Computed values

compound  symmetry  system  method  remark  result  measured
TlHP2O7  P21/c  -  derived from HSE06, and from the study of self-trapping (r2SCAN+rVV10, with the carrier's self-interaction removed), with any spin-orbit correction  -  calculated Eg (incl. any SOC shift) − STH level depth 0.66 eV  -
orthorhombic SrZrO₃(101) slab  Pnma, no. 62  slab: large  the study of adsorption in HSE06+D4 (starting from r2SCAN's structures)  at this coverage  adsorption energy ΔE_H calculated with HSE06+D4 0.36 eV  -
Sc₆Pt₅Ag  Immm, no. 71  -  r2SCAN meta-GGA  -  formation energy from the elements -1.15 eV atom⁻¹  -
Tb₃Cu₄Sn₂Ge₂(011) slab  Immm, no. 71  -  r2SCAN meta-GGA  -  r2SCAN E_ads(CH₄, molecular) -0.30 eV  -
klockmannite CuSe  -  -  r2SCAN meta-GGA  -  magnetization M 0.00 Bohr magnetons per atom  -
In₂MoO₆  P4₂/mnm, no. 136  -  r2SCAN meta-GGA  -  volumetric mass density 6.32 g cm⁻³; cohesive energy 4.93 eV atom⁻¹  -
TiTaO₄  I4₁md, no. 109  -  r2SCAN meta-GGA  -  volumetric mass density 7.16 g cm⁻³; decomposition energy ΔEd (compound minus competing phases) -10 meV per atom; cohesive energy 7.15 eV atom⁻¹  -
CaFe₃O₅  Cmcm, no. 63  -  r2SCAN meta-GGA  -  largest local moment 3.61 μ_B; saturation magnetization 0.00 T; ferromagnetic stabilization energy relative to the lowest competing magnetic order -114 meV per magnetic atom  ordered moment = 4.124 μB (for Fe, 5 K, neutron powder diffraction)
CeZnGeO  P4/nmm, no. 129  -  r2SCAN meta-GGA  -  incompressibility 71 GPa  -
CuCdIn₄(100) slab  P4/mcc, no. 124  -  r2SCAN meta-GGA  on (100), nearest to In  r2SCAN dissociative adsorption energy of CO₂ (adjacent fragments) 1.20 eV  -
Cs₂AsCl₅  I4mm, no. 107  -  HSE06 hybrid DFT  -  calculated band gap Eg 4.07 eV  -
LaSe₂  P2₁/c, no. 14  -  r2SCAN+rVV10  -  formation energy from the elements -2.04 eV atom⁻¹  -
Ho₂PtGa₈(113) slab  P4/mmm, no. 123  -  r2SCAN meta-GGA  -  E_vac − EF 4.26 eV  -
Sc₄GeS₂  R3̄m, no. 166  -  r2SCAN meta-GGA  -  volumetric mass density 3.73 g cm⁻³; decomposition energy ΔEd (compound minus competing phases) 157 meV per atom; cohesive energy 5.11 eV atom⁻¹; DOS at EF 0.42 per eV per atom  -
Zr₆FeBi₂  P6̄2m, no. 189  -  DFT-LDA  -  magnetization M 0.00 Bohr magnetons per atom  -
Ba₂Bi₂O₅  P2₁/c, no. 14  -  r2SCAN meta-GGA  -  volumetric mass density 7.56 g cm⁻³; decomposition energy ΔEd (compound minus competing phases) -21 meV per atom; cohesive energy 4.63 eV atom⁻¹  -
L10 MnAl  -  -  r2SCAN meta-GGA  -  largest local moment 3.17 μ_B; saturation magnetization 0.00 T; abs((N_↑ − N_↓)/(N_↑ + N_↓)) at EF 0.00 %; ferromagnetic stabilization energy relative to the lowest competing magnetic order -47 meV per magnetic atom  MnAl (L1_0, P4/mmm): saturation magnetisation = 0.704 T; MnAl (τ, P4/mmm): ordered moment = 1.94 μB (for Mn)
LaMg2Pd  Cmcm  interstitial H  r2SCAN meta-GGA  in a cell of 16 atoms  binding energy for single-H insertion 0.39 eV; V(host + one H atom) − V(host) 1.8 Å^3  -
Ag₈V₇MoF₄₈  P1̄, no. 2  -  HSE06 hybrid DFT  -  calculated band gap Eg 0.78 eV  -
ScInSe₃  R3m, no. 160  -  r2SCAN+rVV10  -  shear modulus G 20 GPa; Young's modulus 50 GPa  -
Sc₂Te₃(001) slab  Fddd, no. 70  -  the study of adsorption in HSE06+D4 (starting from r2SCAN+rVV10's structures)  -  adsorption energy ΔE_O calculated with HSE06+D4 0.17 eV; adsorption energy ΔE_S calculated with HSE06+D4 -0.35 eV; difference in adsorption energies ΔE_ads(O) − ΔE_ads(S) from D4-corrected HSE06 0.517 eV  -
ZrNi3Si2  C2/m  (11-3) surface  r2SCAN meta-GGA  on (11−3), O next to Zr, H to Ni and Zr  H₂O dissociation barrier relative to the adsorbed molecule at the r2SCAN level 0.48 eV; r2SCAN dissociative adsorption energy of H₂O (adjacent fragments) -1.83 eV; r2SCAN saddle-point energy for H₂O dissociation -0.607 eV  -
LiSnTe₂  C2/c, no. 15  -  r2SCAN+rVV10  -  shear modulus G 21 GPa; Young's modulus 53 GPa  -
MgHgZn₂Se₄  I4̄2m, no. 121  -  HSE06 hybrid DFT  -  calculated band gap Eg 1.92 eV  -